Relaxed structures from a DFT study of Ag on Nb's site in LiNbO3 (R3c)

They can include metastable forms and reference structures, such as a clean host or a free molecule. Learned potentials proposed many of the starting structures, and made any amorphous part.

A periodic cell (1 Ag, 16 Li, 15 Nb and 48 O atoms, charge -2), relaxed in DD-RSH-CAM with forces of up to 0.20 eV/Å left:
80
Lattice="-5.1376 -8.8986 0 -10.2753 0 0 -5.1376 -2.9662 -9.2559" pbc="T T T"
Li -20.472 -11.793 -9.195
Nb -17.919 -10.306 -8.609
Nb -12.846 -10.373 -8.53
Nb -15.419 -5.911 -8.525
Nb -10.28 -5.928 -8.525
O -9.283 -10.369 -7.936
O -14.473 -10.597 -7.66
O -17.304 -8.798 -7.695
O -12.249 -8.85 -7.663
O -14.416 -7.216 -7.655
O -9.273 -7.23 -7.666
O -6.762 -6.136 -7.653
O -11.82 -2.748 -7.677
O -11.899 -6.153 -7.644
O -14.765 -4.402 -7.644
O -9.657 -4.418 -7.649
O -6.721 -2.758 -7.613
Li -15.421 -8.881 -6.962
Li -10.292 -9.001 -6.947
Li -7.637 -4.428 -6.864
Li -12.876 -4.33 -6.915
Ag -5.114 -2.943 -6.343
Nb -12.855 -7.398 -6.212
Nb -7.745 -7.425 -6.213
Nb -10.298 -2.967 -6.229
O -8.698 -8.765 -5.359
O -11.318 -4.246 -5.365
O -16.045 -10.338 -5.346
O -10.901 -10.288 -5.336
O -13.868 -8.709 -5.35
O -16.389 -7.651 -5.325
O -11.251 -7.633 -5.335
O -8.469 -6 -5.327
O -13.501 -5.91 -5.333
O -13.731 -3.17 -5.313
O -8.698 -3.193 -5.327
O -6.376 -4.581 -5.247
Li -5.175 -5.959 -4.655
Li -12.868 -1.506 -4.694
Li -7.663 -1.528 -4.699
Li -10.327 -5.917 -4.586
Nb -10.284 -8.973 -3.938
Nb -15.425 -8.908 -3.914
Nb -7.615 -4.489 -3.947
Nb -12.928 -4.392 -3.937
O -11.884 -5.709 -3.074
O -9.41 -4.74 -3.053
O -11.916 -9.156 -3.043
O -6.771 -9.132 -3.021
O -14.821 -7.387 -3.041
O -9.683 -7.425 -3.048
O -4.262 -4.658 -3.049
O -12.236 -2.927 -2.995
O -7.102 -2.945 -3.01
O -9.296 -1.303 -3.025
O -4.136 -1.308 -2.991
O -6.758 -5.795 -2.896
Li -10.263 -3.021 -2.359
Li -12.807 -7.375 -2.35
Li -7.754 -7.427 -2.32
Li -5.164 -2.964 -2.323
Nb -10.25 -5.874 -1.682
Nb -5.156 -5.934 -1.587
Nb -7.709 -1.487 -1.612
Nb -2.557 -1.485 -1.585
O -13.441 -8.867 -0.755
O -11.294 -7.215 -0.818
O -13.741 -6.093 -0.838
O -8.317 -8.862 -0.705
O -6.13 -7.231 -0.678
O -8.671 -6.171 -0.711
O -10.878 -4.388 -0.718
O -5.752 -4.412 -0.695
O -8.722 -2.769 -0.703
O -3.572 -2.769 -0.701
O -11.224 -1.687 -0.686
O -6.086 -1.72 -0.712
Li -10.3 -8.858 -0.048
Li -7.725 -4.452 -0.022
Li -12.818 -4.436 -0.035

A periodic cell (1 Ag, 16 Li, 15 Nb and 48 O atoms, charge +2, net moment 2 μB), relaxed in DD-RSH-CAM with forces of up to 0.17 eV/Å left:
80
Lattice="-5.1376 -8.8986 0 -10.2753 0 0 -5.1376 -2.9662 -9.2559" pbc="T T T"
Li -12.788 -7.388 -9.252
Li -10.218 -3.03 -9.231
Nb -15.453 -6.171 -8.655
Nb -10.264 -5.953 -8.566
Nb -17.979 -10.371 -8.531
Nb -12.827 -10.384 -8.538
O -14.462 -4.536 -7.999
O -14.446 -10.669 -7.656
O -9.4 -10.536 -7.686
O -17.388 -8.837 -7.661
O -14.405 -7.321 -7.676
O -9.208 -7.184 -7.655
O -11.887 -6.258 -7.688
O -9.726 -4.414 -7.663
O -6.673 -2.896 -7.718
O -12.215 -8.93 -7.622
O -6.675 -6.064 -7.602
O -11.9 -2.754 -7.605
Li -12.684 -4.58 -7.084
Li -7.815 -4.467 -7.104
Li -15.404 -8.933 -6.886
Li -10.233 -8.869 -6.922
Ag -5.132 -2.921 -6.502
Nb -12.856 -7.415 -6.218
Nb -7.69 -7.4 -6.202
Nb -10.277 -2.953 -6.22
O -16.006 -10.333 -5.351
O -13.455 -5.856 -5.397
O -11.353 -4.237 -5.356
O -11.145 -9.992 -5.303
O -13.869 -8.687 -5.334
O -8.727 -8.621 -5.309
O -16.349 -7.656 -5.337
O -11.244 -7.612 -5.298
O -8.238 -5.818 -5.346
O -5.966 -4.26 -5.314
O -8.666 -3.228 -5.338
O -13.837 -2.96 -5.309
Li -10.257 -5.937 -4.704
Li -7.689 -10.226 -4.591
Li -15.333 -5.991 -4.59
Li -7.796 -1.508 -4.586
Nb -15.411 -8.893 -3.905
Nb -12.795 -4.521 -3.879
Nb -7.797 -4.438 -3.851
Nb -10.316 -8.854 -3.831
O -4.208 -4.686 -3.104
O -7.089 -2.89 -3.081
O -4.177 -1.305 -3.094
O -6.771 -9.16 -3.049
O -14.823 -7.363 -3.037
O -9.621 -7.292 -3.002
O -11.85 -5.787 -2.983
O -6.723 -5.705 -3.023
O -9.374 -4.634 -2.975
O -12.26 -2.96 -3.046
O -9.245 -1.271 -3.03
O -11.88 -9.034 -2.889
Li -12.92 -7.44 -2.261
Li -7.64 -7.442 -2.315
Li -5.154 -2.988 -2.339
Li -10.3 -2.909 -2.346
Nb -10.241 -6.041 -1.586
Nb -5.157 -5.934 -1.613
Nb -7.704 -1.465 -1.579
Nb -2.561 -1.505 -1.605
O -11.235 -1.774 -0.763
O -13.463 -8.851 -0.703
O -8.314 -8.892 -0.724
O -11.274 -7.236 -0.654
O -6.176 -7.223 -0.742
O -13.81 -6.18 -0.726
O -8.655 -6.177 -0.662
O -10.935 -4.454 -0.727
O -5.74 -4.411 -0.733
O -8.723 -2.799 -0.729
O -3.602 -2.789 -0.729
O -6.104 -1.722 -0.694
Li -10.281 -0.034 -0.094
Li -2.67 -4.499 -0.036

A periodic cell (16 Li, 16 Nb and 48 O atoms), relaxed in DD-RSH-CAM with forces of up to 0.14 eV/Å left:
80
Lattice="-5.1376 -8.8986 0 -10.2753 0 0 -5.1376 -2.9662 -9.2559" pbc="T T T"
Li -5.153 -2.971 -9.244
Nb -17.989 -10.382 -8.533
Nb -12.849 -10.378 -8.532
Nb -15.424 -5.927 -8.534
Nb -10.28 -5.927 -8.537
O -14.474 -10.619 -7.658
O -9.341 -10.617 -7.668
O -17.386 -8.859 -7.658
O -14.41 -7.215 -7.655
O -9.268 -7.215 -7.662
O -11.905 -6.181 -7.67
O -6.764 -6.156 -7.65
O -14.816 -4.408 -7.665
O -9.682 -4.409 -7.659
O -6.705 -2.772 -7.661
O -12.235 -8.871 -7.647
O -11.852 -2.769 -7.649
Li -15.408 -8.898 -6.933
Li -10.306 -8.914 -6.942
Li -7.691 -4.458 -6.928
Li -12.854 -4.423 -6.918
Nb -12.85 -7.408 -6.223
Nb -7.715 -7.415 -6.224
Nb -10.282 -2.966 -6.22
Nb -5.146 -2.965 -6.221
O -10.891 -10.34 -5.352
O -13.868 -8.699 -5.351
O -16.033 -10.345 -5.344
O -8.728 -8.703 -5.347
O -16.373 -7.648 -5.34
O -11.233 -7.641 -5.34
O -13.465 -5.892 -5.348
O -8.33 -5.895 -5.348
O -11.3 -4.257 -5.349
O -6.161 -4.254 -5.349
O -13.803 -3.198 -5.344
O -8.667 -3.2 -5.34
Li -10.257 -5.932 -4.65
Li -12.83 -10.36 -4.615
Li -15.41 -5.924 -4.641
Li -12.84 -1.504 -4.641
Nb -15.42 -8.895 -3.907
Nb -10.276 -8.896 -3.909
Nb -12.848 -4.452 -3.906
Nb -7.714 -4.448 -3.909
O -11.904 -9.144 -3.045
O -6.764 -9.131 -3.029
O -14.812 -7.379 -3.028
O -9.682 -7.381 -3.027
O -11.852 -5.731 -3.016
O -6.709 -5.738 -3.027
O -9.334 -4.69 -3.035
O -4.204 -4.684 -3.037
O -12.243 -2.928 -3.034
O -7.103 -2.934 -3.028
O -9.274 -1.286 -3.028
O -4.135 -1.289 -3.028
Li -12.874 -7.421 -2.276
Li -7.686 -7.425 -2.296
Li -5.156 -2.982 -2.33
Li -10.286 -2.942 -2.301
Nb -10.283 -5.929 -1.589
Nb -5.151 -5.928 -1.599
Nb -7.711 -1.479 -1.599
Nb -2.581 -1.483 -1.597
O -8.325 -8.863 -0.722
O -13.451 -8.848 -0.733
O -11.295 -7.218 -0.711
O -6.167 -7.218 -0.724
O -13.805 -6.16 -0.717
O -8.667 -6.164 -0.705
O -10.886 -4.408 -0.714
O -5.755 -4.408 -0.724
O -8.722 -2.765 -0.718
O -3.588 -2.774 -0.716
O -11.233 -1.719 -0.721
O -6.096 -1.712 -0.712
Li -2.604 -4.46 -0.01
Li -7.708 -4.418 -0.001
Li -5.143 -0.001 -0.006

A periodic cell (1 Ag, 16 Li, 15 Nb and 48 O atoms, charge +2), relaxed in HSE06 with forces of up to 0.22 eV/Å left:
80
Lattice="-5.1376 -8.8986 0 -10.2753 0 0 -5.1376 -2.9662 -9.2559" pbc="T T T"
Nb -17.988 -10.371 -8.574
Nb -15.404 -6.004 -8.586
Nb -10.261 -5.93 -8.566
Nb -12.892 -10.381 -8.528
O -14.54 -4.492 -7.875
O -9.42 -10.535 -7.813
O -6.915 -2.976 -7.799
O -17.375 -8.842 -7.662
O -14.378 -7.285 -7.671
O -9.225 -7.206 -7.665
O -11.887 -6.251 -7.678
O -14.54 -10.586 -7.65
O -12.164 -8.967 -7.565
O -6.704 -6.102 -7.619
O -9.742 -4.395 -7.647
O -11.924 -2.78 -7.643
Li -10.235 -8.821 -7.164
Li -12.724 -4.565 -7.115
Li -7.879 -4.48 -6.991
Li -15.41 -8.889 -6.929
Ag -5.22 -3.146 -6.708
Nb -12.843 -7.432 -6.223
Nb -7.677 -7.423 -6.239
Nb -10.328 -2.915 -6.227
O -13.446 -5.863 -5.371
O -8.312 -5.855 -5.369
O -6.179 -4.523 -5.39
O -11.455 -4.192 -5.36
O -16.075 -10.305 -5.337
O -13.847 -8.733 -5.346
O -8.712 -8.674 -5.306
O -11.198 -7.71 -5.328
O -16.334 -7.631 -5.348
O -8.716 -3.2 -5.346
O -4.006 -2.518 -5.057
O -5.151 -1.931 -4.988
Li -10.246 -5.901 -4.728
Li -15.333 -5.963 -4.608
Li -7.605 -10.196 -4.473
Li -7.916 -1.536 -4.513
Nb -15.4 -8.869 -3.91
Nb -7.776 -4.491 -3.878
Nb -10.191 -8.755 -3.826
Nb -12.78 -4.56 -3.834
O -11.86 -9.163 -3.123
O -4.241 -4.656 -3.13
O -12.283 -2.941 -3.06
O -7.059 -2.93 -3.136
O -9.257 -1.3 -3.056
O -6.74 -9.113 -3.011
O -14.776 -7.346 -3.046
O -9.573 -7.275 -2.973
O -11.854 -5.84 -2.971
O -6.765 -5.759 -2.981
O -9.42 -4.655 -3.029
O -4.103 -1.178 -2.913
Li -12.879 -7.475 -2.281
Li -7.635 -7.434 -2.259
Li -5.123 -2.971 -2.337
Li -10.304 -2.906 -2.342
Nb -5.154 -5.927 -1.61
Nb -7.683 -1.515 -1.634
Nb -2.568 -1.468 -1.558
Nb -10.242 -5.919 -1.525
O -13.42 -8.85 -0.806
O -13.776 -6.135 -0.752
O -8.672 -2.841 -0.796
O -11.172 -1.716 -0.761
O -8.353 -8.832 -0.726
O -11.251 -7.242 -0.696
O -6.155 -7.22 -0.727
O -10.945 -4.4 -0.713
O -5.75 -4.395 -0.736
O -3.551 -2.796 -0.687
O -6.06 -1.718 -0.735
O -8.627 -6.099 -0.648
Li -15.353 -8.91 -0.261
Li -2.625 -4.469 -0.016
Li -7.657 -4.407 -0.009
Li -5.146 -0.025 -0.015

A periodic cell (1 Ag, 16 Li, 15 Nb and 48 O atoms, charge +2, net moment 4 μB), relaxed in HSE06 with forces of up to 0.24 eV/Å left:
80
Lattice="-5.1376 -8.8986 0 -10.2753 0 0 -5.1376 -2.9662 -9.2559" pbc="T T T"
Nb -18.004 -10.376 -8.567
Nb -15.395 -6.011 -8.583
Nb -10.263 -5.932 -8.57
Nb -12.903 -10.382 -8.531
O -14.499 -4.521 -7.899
O -9.419 -10.547 -7.813
O -6.963 -2.986 -7.811
O -17.382 -8.846 -7.653
O -14.379 -7.3 -7.67
O -9.225 -7.21 -7.666
O -11.887 -6.256 -7.679
O -14.555 -10.578 -7.65
O -12.164 -8.969 -7.562
O -6.697 -6.099 -7.599
O -9.753 -4.398 -7.648
O -11.922 -2.782 -7.635
Li -10.232 -8.824 -7.17
Li -12.709 -4.569 -7.114
Li -7.891 -4.496 -7
Li -15.421 -8.889 -6.927
Ag -5.244 -3.186 -6.733
Nb -12.84 -7.441 -6.226
Nb -7.677 -7.42 -6.239
Nb -10.328 -2.908 -6.234
O -13.431 -5.867 -5.369
O -8.318 -5.85 -5.371
O -11.452 -4.19 -5.353
O -8.711 -3.208 -5.355
O -16.075 -10.307 -5.327
O -13.85 -8.733 -5.338
O -8.717 -8.672 -5.3
O -11.195 -7.711 -5.324
O -16.342 -7.633 -5.334
O -6.098 -4.494 -5.347
O -4.03 -2.465 -5.091
O -5.15 -1.864 -5.041
Li -10.253 -5.896 -4.738
Li -15.312 -5.992 -4.603
Li -7.926 -1.534 -4.516
Li -7.588 -10.18 -4.45
Nb -15.397 -8.87 -3.903
Nb -7.797 -4.492 -3.878
Nb -10.189 -8.743 -3.813
Nb -12.765 -4.565 -3.828
O -7.056 -2.929 -3.152
O -11.858 -9.163 -3.115
O -4.235 -4.648 -3.143
O -12.278 -2.939 -3.055
O -9.257 -1.306 -3.055
O -6.734 -9.108 -2.998
O -14.768 -7.347 -3.039
O -9.566 -7.267 -2.967
O -11.848 -5.851 -2.969
O -6.762 -5.755 -2.996
O -9.428 -4.646 -3.025
O -4.095 -1.178 -2.919
Li -12.874 -7.483 -2.277
Li -7.631 -7.425 -2.258
Li -5.121 -2.965 -2.339
Li -10.308 -2.905 -2.334
Nb -5.15 -5.926 -1.61
Nb -7.685 -1.521 -1.632
Nb -2.571 -1.464 -1.551
Nb -10.254 -5.925 -1.518
O -13.424 -8.858 -0.803
O -13.776 -6.129 -0.753
O -8.669 -2.863 -0.813
O -11.176 -1.718 -0.751
O -8.368 -8.821 -0.74
O -11.254 -7.247 -0.693
O -6.156 -7.214 -0.726
O -8.629 -6.093 -0.651
O -10.956 -4.4 -0.71
O -5.751 -4.394 -0.74
O -3.554 -2.795 -0.686
O -6.061 -1.719 -0.736
Li -15.362 -8.908 -0.265
Li -2.619 -4.463 -0.007
Li -7.654 -4.415 -0.01
Li -5.153 -0.025 -0.014

A periodic cell (1 Ag, 16 Li, 15 Nb and 48 O atoms, charge +1, net moment 5 μB), relaxed in HSE06 with forces of up to 0.23 eV/Å left:
80
Lattice="-5.1376 -8.8986 0 -10.2753 0 0 -5.1376 -2.9662 -9.2559" pbc="T T T"
Nb -10.276 -5.924 -8.586
Nb -17.989 -10.352 -8.542
Nb -12.866 -10.391 -8.539
Nb -15.395 -5.932 -8.538
O -9.394 -10.453 -7.766
O -14.638 -4.444 -7.752
O -6.811 -2.897 -7.757
O -14.52 -10.608 -7.672
O -17.345 -8.824 -7.664
O -14.393 -7.262 -7.668
O -9.229 -7.192 -7.687
O -11.902 -6.215 -7.692
O -9.714 -4.387 -7.683
O -12.19 -8.922 -7.616
O -6.737 -6.088 -7.619
O -11.922 -2.781 -7.618
Li -10.212 -8.799 -7.058
Li -12.78 -4.545 -7.089
Li -7.827 -4.435 -7.054
Li -15.414 -8.896 -6.937
Ag -5.14 -2.962 -6.447
Nb -12.86 -7.43 -6.237
Nb -7.687 -7.4 -6.24
Nb -10.3 -2.94 -6.239
O -16.045 -10.323 -5.351
O -13.873 -8.719 -5.352
O -8.749 -8.677 -5.375
O -13.435 -5.888 -5.368
O -8.301 -5.845 -5.354
O -11.351 -4.251 -5.357
O -8.674 -3.222 -5.367
O -11.206 -7.685 -5.348
O -16.353 -7.638 -5.34
O -11.111 -10.371 -5.237
O -6.022 -4.426 -5.234
O -13.711 -2.983 -5.228
Li -7.697 -10.23 -4.605
Li -15.298 -6.003 -4.591
Li -10.279 -5.931 -4.649
Li -7.84 -1.537 -4.586
Nb -15.415 -8.89 -3.917
Nb -10.263 -8.821 -3.875
Nb -12.793 -4.493 -3.875
Nb -7.785 -4.468 -3.875
O -6.783 -9.137 -3.055
O -4.226 -4.662 -3.114
O -7.073 -2.914 -3.11
O -9.26 -1.3 -3.053
O -4.138 -1.321 -3.112
O -11.887 -9.077 -3
O -14.801 -7.359 -3.049
O -9.606 -7.334 -3.01
O -11.837 -5.811 -3.009
O -6.764 -5.748 -2.991
O -9.407 -4.644 -3.009
O -12.198 -2.974 -2.987
Li -5.139 -2.965 -2.352
Li -12.865 -7.428 -2.277
Li -7.685 -7.422 -2.27
Li -10.284 -2.937 -2.273
Nb -5.151 -5.931 -1.61
Nb -7.714 -1.465 -1.611
Nb -2.567 -1.479 -1.61
Nb -10.285 -5.927 -1.544
O -8.363 -8.851 -0.766
O -13.778 -6.128 -0.757
O -8.716 -2.804 -0.766
O -13.477 -8.85 -0.738
O -11.283 -7.249 -0.697
O -6.159 -7.231 -0.737
O -8.647 -6.131 -0.688
O -10.929 -4.409 -0.692
O -5.769 -4.4 -0.742
O -3.593 -2.783 -0.745
O -11.221 -1.702 -0.73
O -6.084 -1.702 -0.732
Li -5.143 -8.876 -0.036
Li -7.693 -4.418 -0.008
Li -2.597 -4.433 -0.012
Li -5.128 -0.016 -0.014

A periodic cell (1 Ag, 16 Li, 15 Nb and 48 O atoms, charge -1, net moment 1 μB), relaxed in HSE06 with forces of up to 0.14 eV/Å left:
80
Lattice="-5.1376 -8.8986 0 -10.2753 0 0 -5.1376 -2.9662 -9.2559" pbc="T T T"
Li -10.232 -11.793 -9.187
Nb -17.943 -10.326 -8.571
Nb -12.847 -10.366 -8.543
Nb -15.408 -5.916 -8.544
Nb -10.274 -5.923 -8.537
O -9.31 -10.411 -7.847
O -14.485 -10.583 -7.675
O -17.294 -8.805 -7.686
O -12.22 -8.847 -7.68
O -14.404 -7.235 -7.677
O -9.267 -7.225 -7.664
O -11.907 -6.14 -7.664
O -6.765 -6.135 -7.695
O -9.643 -4.396 -7.667
O -11.842 -2.77 -7.666
O -14.753 -4.407 -7.638
O -6.73 -2.784 -7.627
Li -15.402 -8.881 -6.952
Li -10.291 -8.974 -6.923
Li -7.675 -4.421 -6.907
Li -12.881 -4.344 -6.89
Ag -5.143 -2.966 -6.338
Nb -12.85 -7.398 -6.229
Nb -7.707 -7.419 -6.232
Nb -10.288 -2.96 -6.235
O -16.052 -10.327 -5.354
O -13.851 -8.721 -5.363
O -8.688 -8.733 -5.358
O -16.346 -7.626 -5.35
O -11.22 -7.627 -5.357
O -6.312 -4.55 -5.391
O -11.301 -4.257 -5.362
O -10.927 -10.295 -5.335
O -13.49 -5.9 -5.346
O -8.364 -5.924 -5.338
O -13.744 -3.165 -5.32
O -8.669 -3.17 -5.34
Li -7.737 -10.398 -4.687
Li -7.666 -1.509 -4.693
Li -15.4 -5.954 -4.647
Li -10.319 -5.937 -4.594
Nb -10.286 -8.955 -3.945
Nb -15.416 -8.9 -3.925
Nb -7.696 -4.455 -3.901
Nb -12.906 -4.397 -3.938
O -14.8 -7.361 -3.056
O -9.666 -7.384 -3.069
O -11.867 -5.728 -3.064
O -9.382 -4.676 -3.064
O -4.254 -4.649 -3.056
O -7.055 -2.937 -3.056
O -11.925 -9.119 -3.043
O -6.771 -9.111 -3.037
O -6.761 -5.768 -2.961
O -12.21 -2.918 -3.017
O -9.281 -1.307 -3.035
O -4.133 -1.303 -3.011
Li -12.828 -7.366 -2.347
Li -7.739 -7.414 -2.317
Li -10.275 -2.979 -2.317
Li -5.139 -2.956 -2.313
Nb -10.278 -5.92 -1.65
Nb -5.138 -5.928 -1.599
Nb -7.705 -1.453 -1.609
Nb -2.553 -1.477 -1.598
O -11.274 -7.242 -0.786
O -13.742 -6.099 -0.802
O -13.471 -8.851 -0.738
O -8.323 -8.852 -0.718
O -6.127 -7.24 -0.709
O -8.653 -6.156 -0.73
O -10.89 -4.397 -0.739
O -5.762 -4.402 -0.714
O -8.707 -2.78 -0.731
O -3.564 -2.78 -0.722
O -11.196 -1.677 -0.714
O -6.073 -1.694 -0.728
Li -10.273 -8.883 -0.009
Li -12.819 -4.421 -0.027
Li -7.716 -4.441 -0.008

A periodic cell (1 Ag, 16 Li, 15 Nb and 48 O atoms, charge -3, net moment 1 μB), relaxed in HSE06 with forces of up to 0.19 eV/Å left:
80
Lattice="-5.1376 -8.8986 0 -10.2753 0 0 -5.1376 -2.9662 -9.2559" pbc="T T T"
Li -5.188 -2.958 -9.125
Nb -12.911 -10.368 -8.585
Nb -17.968 -10.377 -8.543
Nb -15.404 -5.962 -8.544
Nb -10.27 -5.94 -8.526
O -6.906 -2.869 -7.889
O -14.545 -10.576 -7.687
O -9.327 -10.499 -7.74
O -17.317 -8.855 -7.663
O -12.22 -8.856 -7.667
O -14.413 -7.287 -7.665
O -6.781 -6.171 -7.669
O -11.91 -6.133 -7.656
O -14.714 -4.492 -7.718
O -9.619 -4.424 -7.659
O -11.835 -2.809 -7.661
O -9.287 -7.262 -7.648
Li -15.415 -8.911 -6.96
Li -10.34 -8.996 -6.902
Li -12.902 -4.382 -6.894
Li -7.591 -4.43 -6.921
Ag -5.152 -2.958 -6.293
Nb -12.832 -7.418 -6.226
Nb -7.719 -7.428 -6.215
Nb -10.254 -2.992 -6.214
O -16.031 -10.355 -5.329
O -11.002 -10.171 -5.278
O -8.673 -8.76 -5.341
O -13.843 -8.736 -5.339
O -16.345 -7.639 -5.332
O -11.213 -7.586 -5.348
O -8.386 -5.952 -5.336
O -13.492 -5.921 -5.341
O -6.269 -4.435 -5.3
O -11.141 -4.345 -5.336
O -13.407 -3.213 -5.268
O -8.62 -3.139 -5.345
Li -12.828 -10.383 -4.665
Li -5.143 -5.903 -4.673
Li -12.819 -1.495 -4.651
Li -10.265 -5.967 -4.565
Nb -12.877 -4.355 -3.953
Nb -10.313 -9.01 -3.947
Nb -15.401 -8.904 -3.917
Nb -7.6 -4.441 -3.948
O -9.646 -7.398 -3.078
O -11.794 -5.784 -3.067
O -9.32 -4.675 -3.067
O -11.921 -9.094 -2.959
O -6.761 -9.121 -3.039
O -14.759 -7.395 -3.026
O -6.705 -5.791 -2.98
O -4.221 -4.658 -3.031
O -7.042 -2.922 -3.007
O -4.129 -1.372 -3.039
O -9.271 -1.32 -3.025
O -12.151 -2.947 -2.919
Li -12.8 -7.367 -2.337
Li -7.776 -7.412 -2.332
Li -10.236 -3.032 -2.321
Li -5.13 -2.986 -2.314
Nb -10.303 -5.938 -1.725
Nb -5.134 -5.937 -1.602
Nb -7.707 -1.478 -1.588
Nb -2.558 -1.496 -1.593
O -8.41 -8.855 -0.818
O -11.294 -7.242 -0.755
O -8.642 -6.166 -0.794
O -13.496 -8.885 -0.694
O -6.121 -7.243 -0.729
O -13.757 -6.13 -0.741
O -10.886 -4.418 -0.748
O -5.768 -4.413 -0.706
O -8.697 -2.824 -0.744
O -3.57 -2.799 -0.699
O -11.214 -1.68 -0.694
O -6.073 -1.701 -0.694
Li -10.302 -8.867 -0.032
Li -12.802 -4.46 -0.026
Li -7.733 -4.5 -0.04

A periodic cell (1 Ag, 16 Li, 15 Nb and 48 O atoms, charge +2), relaxed in DD-RSH-CAM with forces of up to 0.32 eV/Å left:
80
Lattice="-5.1376 -8.8986 0 -10.2753 0 0 -5.1376 -2.9662 -9.2559" pbc="T T T"
Nb -18.015 -10.387 -8.552
Nb -15.43 -5.999 -8.582
Nb -10.258 -5.92 -8.567
Nb -12.87 -10.366 -8.538
O -14.677 -4.441 -7.835
O -14.492 -10.614 -7.659
O -9.423 -10.603 -7.739
O -14.385 -7.237 -7.663
O -9.246 -7.214 -7.678
O -11.885 -6.241 -7.678
O -6.743 -6.205 -7.669
O -6.805 -2.927 -7.723
O -11.902 -2.78 -7.653
O -12.189 -8.957 -7.567
O -17.415 -8.886 -7.645
O -9.729 -4.415 -7.636
Li -10.218 -8.823 -7.15
Li -12.75 -4.56 -7.144
Li -15.425 -8.895 -6.934
Li -7.739 -4.504 -6.948
Ag -5.222 -3.111 -6.581
Nb -12.845 -7.41 -6.224
Nb -7.712 -7.414 -6.241
Nb -10.32 -2.922 -6.236
O -6.197 -4.44 -5.574
O -16.039 -10.309 -5.353
O -8.339 -5.895 -5.367
O -13.428 -5.847 -5.363
O -11.443 -4.172 -5.358
O -13.871 -8.682 -5.342
O -8.771 -8.704 -5.343
O -16.388 -7.65 -5.339
O -11.226 -7.712 -5.322
O -8.729 -3.204 -5.328
O -3.927 -2.746 -5.138
O -5.061 -2.154 -4.858
Li -15.4 -5.891 -4.698
Li -10.243 -5.836 -4.709
Li -7.582 -10.196 -4.555
Li -7.967 -1.478 -4.497
Nb -15.411 -8.846 -3.904
Nb -7.742 -4.443 -3.927
Nb -10.179 -8.754 -3.847
Nb -12.793 -4.545 -3.834
O -11.837 -9.19 -3.134
O -6.697 -5.713 -3.072
O -4.199 -4.679 -3.063
O -12.286 -2.933 -3.069
O -7.11 -2.922 -3.09
O -9.258 -1.266 -3.054
O -6.747 -9.119 -3.025
O -14.793 -7.353 -3.026
O -9.583 -7.314 -2.95
O -11.819 -5.797 -2.982
O -9.342 -4.687 -3.038
O -4.092 -1.183 -2.943
Li -5.144 -2.956 -2.389
Li -10.277 -2.906 -2.375
Li -12.864 -7.468 -2.291
Li -7.6 -7.406 -2.306
Nb -5.149 -5.909 -1.606
Nb -7.69 -1.5 -1.62
Nb -2.571 -1.477 -1.572
Nb -10.245 -5.924 -1.529
O -13.416 -8.841 -0.791
O -8.688 -2.792 -0.759
O -11.202 -1.737 -0.756
O -8.31 -8.857 -0.69
O -11.268 -7.206 -0.689
O -6.18 -7.197 -0.74
O -13.813 -6.155 -0.712
O -10.906 -4.4 -0.725
O -5.758 -4.399 -0.734
O -3.572 -2.776 -0.697
O -6.081 -1.714 -0.722
O -8.641 -6.123 -0.629
Li -15.393 -8.923 -0.177
Li -2.618 -4.463 -0.002
Li -7.665 -4.378 -0.03
Li -5.137 -0.009 -0.018

A periodic cell (1 Ag, 16 Li, 15 Nb and 48 O atoms, charge +2), relaxed in DD-RSH-CAM with forces of up to 0.19 eV/Å left:
80
Lattice="-5.1376 -8.8986 0 -10.2753 0 0 -5.1376 -2.9662 -9.2559" pbc="T T T"
Nb -17.992 -10.374 -8.573
Nb -15.411 -6.023 -8.591
Nb -10.264 -5.928 -8.567
Nb -12.904 -10.381 -8.536
O -14.535 -4.494 -7.906
O -9.418 -10.556 -7.847
O -6.939 -2.98 -7.804
O -17.406 -8.849 -7.657
O -14.372 -7.269 -7.671
O -9.215 -7.189 -7.671
O -11.876 -6.267 -7.677
O -14.532 -10.599 -7.649
O -12.186 -8.973 -7.57
O -6.681 -6.105 -7.6
O -9.765 -4.399 -7.646
O -11.915 -2.762 -7.636
Li -10.236 -8.821 -7.204
Li -12.718 -4.571 -7.123
Li -7.902 -4.468 -6.996
Li -15.412 -8.892 -6.92
Ag -5.233 -3.148 -6.753
Nb -12.838 -7.44 -6.221
Nb -7.681 -7.418 -6.233
Nb -10.337 -2.914 -6.228
O -13.416 -5.876 -5.359
O -8.3 -5.85 -5.371
O -11.466 -4.17 -5.35
O -16.051 -10.307 -5.332
O -13.86 -8.711 -5.344
O -8.713 -8.634 -5.29
O -11.213 -7.735 -5.32
O -16.353 -7.649 -5.34
O -6.128 -4.479 -5.339
O -8.737 -3.229 -5.347
O -4.009 -2.435 -5.102
O -5.133 -1.838 -5.032
Li -10.239 -5.914 -4.725
Li -15.312 -5.971 -4.59
Li -7.592 -10.187 -4.472
Li -7.936 -1.542 -4.503
Nb -15.402 -8.866 -3.91
Nb -7.785 -4.504 -3.877
Nb -10.193 -8.77 -3.82
Nb -12.769 -4.561 -3.827
O -11.846 -9.189 -3.113
O -4.216 -4.667 -3.129
O -7.088 -2.94 -3.14
O -9.249 -1.282 -3.057
O -6.721 -9.132 -3.007
O -14.798 -7.347 -3.04
O -9.601 -7.286 -2.962
O -11.842 -5.827 -2.959
O -6.76 -5.746 -2.978
O -9.41 -4.673 -3.021
O -12.287 -2.952 -3.039
O -4.082 -1.164 -2.907
Li -12.891 -7.466 -2.27
Li -7.621 -7.437 -2.257
Li -5.128 -2.977 -2.347
Li -10.301 -2.898 -2.339
Nb -5.157 -5.931 -1.607
Nb -7.682 -1.52 -1.633
Nb -2.571 -1.471 -1.556
Nb -10.243 -5.935 -1.525
O -13.396 -8.856 -0.812
O -13.785 -6.148 -0.758
O -8.675 -2.831 -0.798
O -11.184 -1.736 -0.758
O -8.335 -8.828 -0.731
O -11.26 -7.228 -0.687
O -6.162 -7.206 -0.725
O -10.926 -4.41 -0.702
O -5.731 -4.402 -0.733
O -3.559 -2.777 -0.679
O -6.07 -1.74 -0.733
O -8.64 -6.117 -0.644
Li -15.348 -8.925 -0.284
Li -2.647 -4.479 -0.024
Li -7.652 -4.402 -0.009
Li -5.145 -0.031 -0.015
